DFT results

[PET-OMAD-S (machine-learned potential)] monoclinic Au3Ni4In2 in C2/m, monoclinic, (001)-plane biaxial strain: -2%: volume per atom = 14.2 Å³ per atom
[PBEsol+D3(BJ)] tetragonal Cs3TeO4F in I4/mcm, tetragonal: theoretical direct gap E_g,dir = 3.075 eV
[WC] orthorhombic CaSn2Te3 in Immm, orthorhombic: electron band mass = 0.13 mₑ
[PBEsol+DMFT] cubic Ba2PtNiS6 in Fm-3m, cubic, at 1 GPa: largest paramagnetic-state d-shell local moment at long times = 0.108 μB, maximum equal-time d-shell moment = 1.056 μB, effective mass enhancement = 1.042
[HSE] Li10SnP2S12 in P42mc: theoretical direct gap E_g,dir = 3.228 eV, directionally averaged hole effective mass (harmonic mean) = 2.709 mₑ
[MACE-MPA-0 (machine-learned potential)] Mo6SnPb in Pm-3: formation energy from the elements = 0.24 eV/atom
[MACE-MPA-0 (machine-learned potential)] Ru4Si3Ge in R3: Hill shear modulus = 107.3 GPa, E_Hill = 266.2 GPa, elastic stiffness coefficient c11 = 341.7 GPa, elastic stiffness coefficient c12 = 110.6 GPa, elastic stiffness coefficient c13 = 73.43 GPa, elastic stiffness coefficient c33 = 341.6 GPa
[GGA-PBEsol] rhombohedral In3Al4As4P3 in R3m, rhombohedral: theoretical E_g = 0.65 eV
[MACE-MPA-0 (machine-learned potential)] orthorhombic Y3Ni4Pb4 in Immm, orthorhombic (remark: without LO-TO splitting): maximum zone-center phonon frequency (no LO-TO splitting) = 178 cm^-1
[SCAN+rVV10] hexagonal RbSrSb in P63/mmc, hexagonal, keeping the KSrSb lattice: theoretical E_g = 0.87 eV
[r²SCANh] β-BeO, -3% strain along [100], no Poisson relaxation: theoretical direct gap E_g,dir = 9.323 eV; vs measured: unstrained BeO (bromellite, P63mc): band gap 10.2 eV
[r²SCAN] monoclinic Ta3Nb7 in C2/m, monoclinic, (010)-plane biaxial strain: -0.5%: distance from Ta to its farthest first-shell neighbor = 2.891 Å, strain perpendicular to the (010) plane = 0.626 %
[r²SCAN] monoclinic SrCaAl2O5 in Cm, monoclinic: theoretical direct gap E_g,dir = 3.916 eV
[AM05] FeMg6Ge2 in P-62m: magnetic moment = 0.17 μB per atom
[HSE] orthorhombic BaAg2SiO3Se in Cmm2, orthorhombic, biaxially strained by +2% in the (100) plane, cell otherwise fixed: electron band mass = 0.36 mₑ
[rVV10] monoclinic C2H6Cl2SO in P21, monoclinic, at 2 GPa: volume per atom = 11.2 Å³ per atom
[PBEsol+DMFT] monoclinic Mn3Pt7 in C2/m, monoclinic, -1% axial strain in the [010] direction: theoretical E_g = 0.00 eV
[MACE-MPA-0 (machine-learned potential)] tetragonal BaTiO3: volume per atom = 13.4 Å³ per atom; vs measured: volume 12.86 Å³/atom (diffraction)
[DFT-LDA] 2H-NbS2, +1.5% axial strain in the [1-100] direction: volume per atom = 17.8 Å³ per atom
[AM05] tetragonal Mg2SSe in I-42d, tetragonal: volume per atom = 25.1 Å³ per atom
[GGA-PBEsol] hexagonal Al2O3 in P63/mmc, hexagonal: B_0 = 222 GPa; vs measured: Al2O3 (corundum, R-3c): bulk modulus 251 GPa (adiabatic)
[SevenNet-0 (machine-learned potential)] cubic TiBiO3 in Pm-3m, cubic: volume per atom = 12.5 Å³ per atom
[PET-OMat-S (machine-learned potential)] tetragonal Fe6MnGe in P4/mmm, tetragonal: B_0 = 168 GPa
[GGA-PBEsol] tetragonal NiRu2Ge2 in P4/mbm, tetragonal, at 5 GPa: electronic DOS in a window of about ±0.2 eV centered on the Fermi energy = 0.797 states/eV per atom